## tetragonal Li₆Cu₄Zn₄BeSi₅S₂₀ (I-4)
DFT-r2SCAN results
volume: 18.3 Å³/atom

## K2ZrO3 (Pnma)
DFT-r2SCAN results
volume: 17.8 Å³/atom
expt.: volume 18.20 Å³/atom (diffraction)

## Na3CuTa3NbO12 (R3), (10-14) surface
DFT-r2SCAN results
remark: may be polar
surface energy: 1.02 J/m2

## monoclinic Cs₁₅NaPd₈I₁₆Cl₃₂(010) surface (Cm)
DFT-r2SCAN results
remark: perhaps lowered by a distortion
surface energy: 0.37 J/m2

## Zr3NbMoMnGe3 (Pmn21)
DFT-r2SCAN results
bulk modulus: 143 GPa

## SrLa2O4 (I-42d)
DFT-r2SCAN results
net moment: 0.00 μB/atom

## Y2CO (I41/amd)
DFT-r2SCAN results
density: 5.61 g/cm³
energy above competing phases: -55 meV/atom
states at Fermi level: 0.03 per eV per atom

## Sr5V3O13 (P63/m)
DFT-r2SCAN results
theoretical band gap: 1.93 eV

## GeAs (P63/m), In on Ge's site
the study of a defect (r2SCAN, against HSE06's band edges) results
defect's formation energy in mid-gap, under the growth that favours it: 0.88 eV

## T2-MgAl₂C₂
DFT-r2SCAN results
bulk modulus: 143 GPa

## orthorhombic Ca₅Y₄Ge₁₀ (Cmmm)
DFT-PBEsol results
bulk modulus: 63 GPa

## orthorhombic Be₂Ga₅P₅Se₂ (Pmn2₁)
DFT-HSE06 results
complexity factor of the holes in HSE06: 1.8
hole mass in HSE06, in the lightest direction: 0.17 mₑ
least vertical distance from the holes' band to the next, near its edge, in HSE06: 0.09 eV
assured complexity factor of the holes in HSE06: 1.8
assured density-of-states mass of the holes in HSE06: 0.56 mₑ

## scheelite-type YVO₄, ion: H, by: interstitial, directions: 3
HSE06 (on a learned potential's structures, which DFT didn't relax again where its forces were small, with any size correction from that potential's own relaxations, and in HSE06's lattice) results
migration barrier for interstitial H in all three directions, by HSE06: 0.61 eV

## tetragonal Ca₄LaPd₁₅ (P4/mmm)
DFT-r2SCAN results
energy of formation: -0.58 eV/atom

## monoclinic Ni₅Mo₇O₂₆ (P2)
r2SCAN+U+rVV10 results
energy of formation: -1.72 eV/atom

## triclinic Mg₂Be₆Te₃Se₅ (P1)
DFT-HSE06 results
hole mass in HSE06, in the lightest direction: 0.25 mₑ
hole mass in HSE06, in the heaviest direction: 1.05 mₑ
least vertical distance from the holes' band to the next, near its edge, in HSE06: 0.12 eV
assured density-of-states mass of the holes in HSE06: 0.52 mₑ

## tetragonal Mg₂RhAgSb₂(001) surface (P-42m)
DFT-r2SCAN results
adsorption energy of whole H2 in r2SCAN: -0.12 eV

## tetragonal Tl₃In₂AlSe₆(110) surface (I4/mcm)
r2SCAN+rVV10 results
remark: may be polar
surface energy: 0.63 J/m2

## α-BiB₃O₆ (C2)
r2SCAN with spin-orbit coupling results
band gap with spin-orbit coupling in r2SCAN: 4.05 eV
expt.: band gap 4.55 eV (single crystal)

## hexagonal Ba₃Pd₂(0001) surface (P6₃/mmc)
DFT-PBEsol results
surface energy: 0.27 J/m2

## tetragonal Ag₂MgO₄ (I4₁/a)
DFT-HSE06 results
theoretical least direct gap: 2.37 eV
theoretical band gap with spin-orbit coupling: 2.38 eV

## monoclinic GeOsS (P2₁/c)
DFT-HSE06 results
theoretical band gap: 1.16 eV

## trigonal Ba₄InC₆H₄ (P-3m1)
r2SCAN+rVV10 results
density: 4.25 g/cm³
energy above competing phases: 74 meV/atom
cohesive energy: 4.82 eV/atom
states at Fermi level: 0.30 per eV per atom

## monoclinic Fe₂Zn (C2/m)
DFT-r2SCAN results
lead of parallel spins over the best other order: 5 meV per magnetic atom